{"compound": "hexagonal WB4", "space_group": "P63/mmc, no. 194", "method": "hybrid DFT (HSE06)", "lattice constant a [Å]": 2.941, "lattice constant c [Å]": 10.927}
{"compound": "rhombohedral Bi2MnTe4", "space_group": "R-3m, no. 166", "method": "HSEsol", "elastic constant C33 [GPa]": 34.3, "elastic constant C44 [GPa]": 19.8, "elastic constant C66 [GPa]": 25.6}
{"compound": "monoclinic Cu2GeS3", "space_group": "Cc, no. 9", "method": "B3LYP", "elastic constant C33 [GPa]": 122, "elastic constant C44 [GPa]": 30.5, "elastic constant C66 [GPa]": 37.6}
{"compound": "α-Na2IrO3", "method": "revTPSS", "formation energy [eV/atom]": -1.17}
{"compound": "tetragonal Cu2ZnGeSe4", "space_group": "I-4, no. 82", "method": "B3LYP", "formation energy [eV/atom]": -0.51}
{"compound": "Ta", "space_group": "Im-3m", "expt.": "volume = 18.06 Å³/atom (diffraction)", "method": "PBE+D3", "volume [Å³/atom]": 17.8}
{"compound": "cotunnite-type SrH2", "space_group": "Pnma", "method": "MS2", "computed least direct gap [eV]": 4.38}
{"compound": "rock-salt AgCl", "space_group": "Fm-3m, no. 225", "expt.": "C44 = 6.25 GPa (NaCl structure, single crystal, 298 K)", "method": "vdW-DF2", "elastic constant C33 [GPa]": 50.9, "elastic constant C44 [GPa]": 7.0, "elastic constant C66 [GPa]": 7.0}
{"compound": "B20 FeGe", "space_group": "P213, no. 198", "expt.": "volume = 12.89 Å³/atom (diffraction)", "method": "revPBE", "volume [Å³/atom]": 12.9}
{"compound": "Sr2ZnSn2OS6", "space_group": "P-421m", "system": "on the r2SCAN structure", "expt.": "band gap = 3.52 eV", "method": "CAM-B3LYP", "computed band gap [eV]": 5.88}
{"compound": "double perovskite Ca3WO6", "expt.": "formation enthalpy = -2930.5 kJ/mol, or -3.0372 eV/atom (298 K)", "method": "r²SCAN0", "formation energy [eV/atom]": -3.03}
{"compound": "tetragonal Na3PS4", "space_group": "P-421c, no. 114", "expt.": "a = 6.954, c = 7.088 Å (298 K, powder XRD)", "method": "rVV10", "lattice constant a [Å]": 6.936, "lattice constant c [Å]": 7.073}
{"compound": "cubic Hf3N4", "space_group": "I-43d, no. 220", "method": "r²SCAN+D4", "elastic constant C33 [GPa]": 416, "elastic constant C44 [GPa]": 110, "elastic constant C66 [GPa]": 110}
{"compound": "calcite-type CoCO3", "expt.": "bulk modulus = 125 GPa (calcite structure, powder, 300 K, high-pressure energy-dispersive XRD)", "method": "r²SCAN, Reuss's bound, as under hydrostatic pressure", "bulk modulus [GPa]": 130}
{"compound": "orthorhombic Ag2Nb(S2)(P2S6)", "space_group": "Pnma, no. 62", "method": "RPBE", "remark": "it relaxed far from the starting structure", "computed band gap [eV]": 1.72}
{"compound": "LiSrAlF6 (LiSAF)", "method": "PBE+D3", "elastic constant C33 [GPa]": 98.2, "elastic constant C44 [GPa]": 43.0, "elastic constant C66 [GPa]": 31.4}
{"compound": "spinel CdIn2O4", "expt.": "volume = 13.75 Å³/atom (diffraction)", "method": "r²SCAN+rVV10", "volume [Å³/atom]": 13.8}
{"compound": "2H-MoSe2", "space_group": "P63/mmc, no. 194", "expt.": "C11 = 191 GPa (single crystal, micro-Brillouin light scattering), C12 = 49 GPa (single crystal, micro-Brillouin light scattering)", "method": "OFR2", "isotropic shear modulus [GPa]": 29.0, "isotropic Young's modulus [GPa]": 70.1, "isotropic Poisson's ratio": 0.208, "elastic constant C11 [GPa]": 177, "elastic constant C12 [GPa]": 43.3, "elastic constant C13 [GPa]": 7.3}
{"compound": "xenotime TbPO4", "method": "vdW-DF2, Reuss's bound, as under hydrostatic pressure", "bulk modulus [GPa]": 130}
{"compound": "wurtzite ZnO", "space_group": "P63mc, no. 186", "expt.": "bulk modulus = 143.5 GPa (hexagonal, single crystal, 293 K, Reuss value from single-crystal elastic constants)", "method": "DFT-PBEsol", "bulk modulus [GPa]": 145}
{"compound": "A15 Mo3Si", "space_group": "Pm-3n", "expt.": "Young's modulus = 294.2 GPa (293 K), C11 = 505 GPa (single crystal, nanoindentation)", "method": "optB86b-vdW", "isotropic shear modulus [GPa]": 132, "isotropic Young's modulus [GPa]": 338, "isotropic Poisson's ratio": 0.282, "elastic constant C11 [GPa]": 483, "elastic constant C12 [GPa]": 145, "elastic constant C13 [GPa]": 145}
{"compound": "NaVSi2O6 pyroxene", "method": "r²SCAN+U", "remark": "in its own antiferromagnetic order", "net magnetic moment [μB/atom]": 0.00}
{"compound": "1T-SnSe2", "space_group": "P-3m1, no. 164", "expt.": "volume = 25.74 Å³/atom (diffraction)", "method": "DFT-PBE", "volume [Å³/atom]": 30.4}
{"compound": "1T-TiSe2", "expt.": "C33 = 39 GPa, C66 = 39 GPa (trigonal, single crystal, inelastic neutron scattering)", "method": "DFT (r2SCAN)", "isotropic Young's modulus [GPa]": 46.4, "isotropic Poisson's ratio": 0.216, "elastic constant C13 [GPa]": 6.6, "elastic constant C33 [GPa]": 21.8, "elastic constant C66 [GPa]": 43.6}